Simulation summary

According to PBE, ZrTiSi2 (space group Cmmm) has a heat of formation of -0.51 eV per atom.

At the r2SCAN level, cubic CaVO3 (space group Pm-3m) (at 6 GPa) shows an average volume per atom of 10.5 Å³/atom.

According to r²SCAN+rVV10, InGaTe2 (space group P-6m2) has an average volume per atom of 33.2 Å³/atom.

According to MACE-MPA-0 (machine-learned potential), tetragonal MnFe2Pt9 (space group #123) has a K_0 of 240 GPa.

According to PBE, monoclinic CuMn2BiTe4 (space group #8) (+4.5% biaxial strain parallel to (010)) has an a-axis lattice constant of 15.78 Å, a b lattice parameter of 4.291 Å, a length of lattice vector c of 8.168 Å, a density ρ of 5.429 g/cm3, an average nearest-neighbor distance ⟨d_NN⟩ of 2.747 Å and a smallest first-neighbour distance of bismuth of 3.049 Å.

At the PBEsol level, rhombohedral ordered Cd0.2Zn0.8S0.8Se0.2 (space group #160) (-3.6% [11-20] uniaxial strain) shows an average volume per atom of 20.6 Å³/atom.

At the PET-OMAD-S (machine-learned potential) level, Ge3Si3N8 (space group P-6) (+1.5% biaxial strain in the (0001) plane) shows an E_strain of 7.020 meV/atom and an avg. in-plane stress (+ = tension) of 6.538 GPa.

According to PBEsol, orthorhombic Au4In7Sb (space group #38) (pressure: 1 GPa) has a calculated E_g of 0.00 eV.

At the HSE06 level, monoclinic indium oxide (space group #12) shows a calculated E_g of 2.52 eV. Experimentally, In2O3 (Ia-3) has an optical gap of 3.75 eV (direct, undoped).

At the PBE level, hexagonal TiSiC2 (space group #186) (remark: without LO-TO splitting) shows a highest-frequency Γ mode without LO–TO splitting of 782 cm^-1.

At the SevenNet-l3i5 (machine-learned potential) level, tetragonal scandium arsenate (space group #82) shows a lowest q = 0 optical phonon frequency ν_opt (minus sign if imaginary) of 53.58 cm^-1.

According to MACE-MPA-0 (machine-learned potential), orthorhombic yttrium orthoaluminate (space group #74) (-2% biaxial strain parallel to (001)) has an E_strain of 9.492 meV/atom and an avg. in-plane stress (+ = tension) of -7.594 GPa.

At the rigid-ion Morse (force field) level, monoclinic TiSi2O6 (space group #5) (-1% [010] uniaxial strain) shows an average volume per atom of 14.2 Å³/atom.

At the EAM (force field) level, rhombohedral CoAlNi2 (space group #160) (remark: doubtful: it relaxed to a cell whose proportions differ from the given one's by over 8%; without LO-TO splitting) shows a highest-frequency Γ mode without LO–TO splitting of 314 cm^-1.

According to PBEsol, a sheet of TaMoSe4 (-1% uniaxial strain in its plane, at right angles to a shortest lattice vector) has a workfunction of 5.45 eV.

At the GW (G0W0@PBE) level, tetragonal yttrium tantalate (space group #115) shows a calculated minimum direct band gap of 4.040 eV. As measured, YTaO4 (C2/c) has an optical gap of 5.0 eV (single crystal, absorption edge from Tauc plots of polarized transmittance).

According to PBE+U, monoclinic CuNiAs2O7 (space group #4) has a net spin moment of 0.09 μB per atom.

According to LDA, trigonal Bi2AsTe3 (space group #164) (remark: doubtful: the k-mesh, or the interpolation on it, may be too coarse) has an electronic DOS in a window of about ±0.2 eV centered on the Fermi energy of 0.725 states/eV per atom.

At the PBE level, orthorhombic ordered YGa0.5Al0.5N2 (space group #25) shows an a-axis lattice constant of 3.537 Å, a b lattice parameter of 4.802 Å, a length of lattice vector c of 6.530 Å, a density ρ of 4.950 g/cm3 and an average nearest-neighbor distance ⟨d_NN⟩ of 2.043 Å.

According to PBEsol, rhombohedral ordered LiTa0.5Nb0.5O3 (space group #146) (applied [11-20]–[0001] shear of +3.38%) has an E_strain of 2.935 meV/atom and a tangential stress of 2.663 GPa.

According to GW (G0W0@PBEsol), hexagonal ordered GaSe0.5S0.5 (space group #186) (+2% [1-100] uniaxial strain) has a calculated minimum direct band gap of 1.899 eV.

At the SCAN level, orthorhombic Ga2PN (space group #46) (C2 atomic arrangement) (remark: doubtful: it includes the strain energy of another functional's geometry) shows an E − E(P-4m2 ordering) of 18.85 meV/atom.

At the PBE level, GeTiO3 (space group Pm-3m) shows a Hill-averaged Poisson ratio of 0.301, a longitudinal acoustic velocity (polycrystalline average) of 7.818 km s⁻¹, a polycrystalline transverse sound velocity of 4.175 km s⁻¹ and a Debye temperature from elastic constants of 612.3 K.

According to PET-OMAD-S (machine-learned potential), hexagonal Zn3InPAs2 (space group #187) has a second-order elastic constant C11 of 107.6 GPa, a second-order elastic constant C12 of 54.56 GPa, a second-order elastic constant C13 of 47.13 GPa, a second-order elastic constant C33 of 104.2 GPa and a second-order elastic constant C44 of -95.54 GPa.